First-principles data

Within r²SCAN+rVV10, Cr<sub>2</sub>NiS<sub>2</sub>Cl<sub>4</sub> (C2/m) is found to have a largest atomic magnetic moment of 2.72 μ_B, a volume magnetization μ<sub>0M</sub> of 0.00 T and an E(lowest non-FM order) − E(FM) of -42 meV per magnetic atom.

Within PBE, CuBaF<sub>2</sub> (Fm-3m) is found to have a ρ<sub>calc</sub> of 5.59 g/cc, an E<sub>hull</sub> (compound itself excluded from the hull) of 962 meV/atom, a cohesive energy of 3.89 eV/atom and an electronic DOS g(E<sub>F</sub>) of 0.07 per eV per atom.

Within PBE, Ti3SiC2 (P63/mmc) is found to have an incompressibility of 184 GPa. Experimentally, Ti3SiC2 (P63/mmc) has a bulk modulus of 187 GPa (polycrystal).

PdLi<sub>2</sub>O<sub>3</sub> (C2/m) was studied in PBE, where its calculated band-gap energy equals 1.41 eV. As measured, it has a band gap of 2.29 eV (UV-vis diffuse reflectance).

CoMgLa<sub>2</sub>O<sub>6</sub> (P2<sub>1</sub>/c) (double counting: fixed, kelvin: 600) was studied in PBEsol+DMFT at 600 K with a fixed double counting, paramagnetic, where its largest long-time local moment (z component, paramagnetic DMFT) equals 1.0 μ_B and its largest single-axis instantaneous local moment from dynamical mean-field theory equals 1.54 μ_B.

PbSiSe3 (P21/c) was studied in r²SCAN+rVV10, where its heat of formation equals -0.56 eV/atom.

Within HSE06, high-temperature cubic RbClO<sub>4</sub> is found to have a calculated band-gap energy of 7.16 eV.

Cs3SrCa2Bi3 (Pmmn) was studied in PBE, where its heat of formation equals -0.73 eV/atom.

Within HSE06, Lu<sub>2</sub>Ba<sub>3</sub>O<sub>5</sub>Se (P4/mmm) is found to have a cell volume per atom of 19.6 Å^3/atom.

CsPbBr3 (Cmcm) was studied in r²SCAN+rVV10, where its ρ<sub>calc</sub> equals 5.17 g/cc, its E<sub>hull</sub> (compound itself excluded from the hull) equals 10 meV/atom and its cohesive energy equals 3.15 eV/atom. Experimentally, CsPbBr3 (orthorhombic, Pnma) has a density of 4.86 g/cm³.

Within PBE, HgO (F-43m) (spin-unpolarized) is found to have a ρ<sub>calc</sub> of 9.70 g/cc, a cohesive energy of 1.82 eV/atom and an electronic DOS g(E<sub>F</sub>) of 0.08 per eV per atom. As measured, HgO (Pnma) has a cohesive energy of 400 kJ/mol (heats of formation). As measured, HgO (montroydite, Pnma) has a density of 11.1 g/cm³.

Within r2SCAN, Na2Au3Pb (R-3m) is found to have a cell volume per atom of 22.4 Å^3/atom.